Simulation summary

Task: estimate the revPBE+D3(BJ) result for AgSbTe2 in R-3m.
Answer: volume 26.9 A^3/atom
When AgSbTe2 (P4/mmm) is measured, the volume is 27.91 Å³/atom (293 K, diffraction).

Task: estimate the PBE result for MgHg3O4 in No. 156.
Answer: volume 16.7 A^3/atom

Task: estimate the LDA result for Al5GaN4P2 in No. 157.
Answer: volume 13.2 A^3/atom

Task: estimate the MACE-MPA-0 (machine-learned potential) result for TiNbO4 in No. 119.
Answer: volume 12.5 A^3/atom

Q: What does r2SCAN give for ScZnGaO4 in No. 160?
A: The volume is 11.7 A^3/atom.

Q: What does PET-OMAD-S (machine-learned potential) give for Sr3Ca3Au2Hg2 in No. 38?
A: The volume is 30.3 A^3/atom.

Task: estimate the r2SCAN+D3(BJ) result for Au.
Answer: volume 17.2 A^3/atom
As measured, Au (Fm-3m) has a volume of 16.96 Å³/atom (diffraction).

Q: What does PBE give for BaS3 in No. 113?
A: The volume is 25.7 A^3/atom.
As measured, BaS3 (P21212) has a volume of 24.16 Å³/atom (diffraction).

Q: What does PBEsol give for LaAgZnAs2 in No. 156?
A: The volume is 22.0 A^3/atom.

Q: What does PBEsol give for Al3InN4 in P-43m?
A: The volume is 11.6 A^3/atom.

Task: estimate the PBEsol+U result for anatase TiO2 in I41/amd.
Answer: volume 11.6 A^3/atom
Measurements on TiO2 (I41/amd) find a volume of 11.35 Å³/atom (298 K, diffraction).

Task: estimate the PBE result for Hf6W6Bi3Sb in R3.
Answer: volume 19.6 A^3/atom

Q: What does PBE give for Ge3Sn3N8 in No. 174?
A: The volume is 14.7 A^3/atom.

Q: What does PET-MAD-S 1.6 (machine-learned potential) give for Al2GaBAs4 in No. 111?
A: The volume is 20.3 A^3/atom.

Task: estimate the SevenNet-l3i5 (machine-learned potential) result for cubic Ag3PO4.
Answer: volume 14.3 A^3/atom
Experiment gives it a volume of 13.68 Å³/atom (diffraction).

Task: estimate the LDA result for In4Sb3P in No. 215.
Answer: volume 31.4 A^3/atom

Task: estimate the r2SCAN result for Ca6SiGeN2 in No. 225.
Answer: volume 21.9 A^3/atom

Q: What does PBE give for BiGaO3 in No. 12?
A: The volume is 13.8 A^3/atom.

Task: estimate the MACE-MPA-0 (machine-learned potential) result for MgNb2O5 in No. 63.
Answer: volume 12.6 A^3/atom

Task: estimate the r2SCAN result for BaPbO3 in No. 74.
Answer: volume 15.9 A^3/atom
In the lab, it shows a volume of 15.44 Å³/atom (diffraction).

Task: estimate the PBE result for Zn3CdS3Se in Amm2.
Answer: volume 22.4 A^3/atom

Q: What does SevenNet-0 (machine-learned potential) give for HfZrO4 in Pmmn?
A: The volume is 11.5 A^3/atom.

Task: estimate the PET-MAD-S 1.6 (machine-learned potential) result for ThSb2 in No. 129.
Answer: volume 29.4 A^3/atom
In experiments on it, the volume is 28.97 Å³/atom (diffraction).

Q: What does r2SCAN give for Sn2GeSiO8 in No. 5?
A: The volume is 16.0 A^3/atom.